With DFT-PBEsol, we obtain for ordered CuGa$_{0.5}$Al$_{0.5}$S$_2$ [Ama2] (remark: doubtful: it relaxed to a cell whose proportions differ from the given one's by over 8%) a volume of 18.2 Å³/atom.
Calculations on Hf$_6$CoSe$_2$ [P$\bar{6}$2m] (under uniaxial strain of +1.6% in the [1$\bar{1}$00] direction) with r2SCAN+rVV10 yield a volume of 18.5 Å³/atom.
With DFT-r2SCAN, we obtain for Sn$_2$Sb$_2$Te$_3$S$_2$ [Cm] (-4.5% isotropic strain within the (100) plane) a volume of 29.4 Å³/atom.
With HSE06+D3, we obtain for CO$_2$ phase III (at 4 gigapascals) a volume of 11.8 Å³/atom. In the lab, CO2 (Pa-3) at ambient pressure shows a volume of 14.82 Å³/atom (150 K, diffraction).
With SCAN+rVV10, we obtain for MgCdZnSe$_3$ [P6$_3$mc] a volume of 25.5 Å³/atom.
Calculations on AgZnNbO$_4$ [I$\bar{4}$] with SG4 yield a volume of 16.3 Å³/atom.
With PET-OMat-S (machine-learned potential), we obtain for ordered LiAl$_{0.5}$Ga$_{0.5}$Te$_2$ [Pc] a volume of 30.7 Å³/atom.
Calculations on Ni2Se [Cmcm] (+2% uniaxial strain along [001]) with r2SCAN+rVV10 yield a volume of 15.3 Å³/atom.
With HSE06+D3(BJ), we obtain for C$_4$H$_6$Cl$_{10}$Si$_4$ [P$\bar{1}$] (at 4 gigapascals) a volume of 15.2 Å³/atom. Experimentally, C4H6Cl10Si4 (P-1) at ambient pressure has a volume of 18.94 Å³/atom (293 K, diffraction).
With DFT-PBEsol, we obtain for CoGeF$_4$ [C2/c] (at 3 gigapascals) a volume of 12.1 Å³/atom.
With DFT-r2SCAN, we obtain for BiAlPAs [Pmm2] a volume of 27.1 Å³/atom.
With DFT (LDA), we obtain for BaVNiP$_2$ [I$\bar{4}$m2] (+2% isotropic strain within the (001) plane) a volume of 18.6 Å³/atom.
With DFT-r2SCAN, we obtain for TiIr$_4$Ge$_3$ [I4/mmm] a volume of 14.6 Å³/atom.
With DFT-r2SCAN, we obtain for Zr$_4$VGe$_3$ [I4/mcm] a volume of 18.3 Å³/atom.
Calculations on Mg$_5$CuIn [P4/mmm] with DFT-PBEsol yield a volume of 20.7 Å³/atom.
Calculations on TiSb$_3$P [Pm] (under uniaxial strain of +1% in the [010] direction) with PET-OMAD-S (machine-learned potential) yield a volume of 23.3 Å³/atom.
With PET-MAD-S 1.6 (machine-learned potential), we obtain for Ag$_2$CuAsSe$_4$ [C2] a volume of 24.4 Å³/atom.
With r2SCAN+SOC, we obtain for NbMoAl6 [P4/mmm] (-4.5% uniaxial strain along [001]) a volume of 14.9 Å³/atom.
Calculations on MnFePtNi$_9$ [P4mm] with PET-OMat-S (machine-learned potential) yield a volume of 11.5 Å³/atom.
With PET-OMat-S (machine-learned potential), we obtain for Fe7InN2 [P4/mmm] a volume of 11.3 Å³/atom.
With CHGNet 0.3.0 (machine-learned potential), we obtain for LuGa$_2$Al$_4$P$_7$ [Imm2] (at 1 gigapascals) a volume of 21.5 Å³/atom.
Calculations on InSc3N4 [R3m] (+3.6% biaxial strain in the (0001) plane) with DFT-r2SCAN yield a volume of 15.5 Å³/atom.
With DFT-PBEsol, we obtain for Ga$_4$N$_2$PAs [P3m1] (P3m1 chemical order, 40% hetero-pairs) a volume of 16.1 Å³/atom.
Calculations on anti-Ruddlesden-Popper Sr$_4$Sb$_2$O with DFT-PBEsol yield a volume of 29.8 Å³/atom.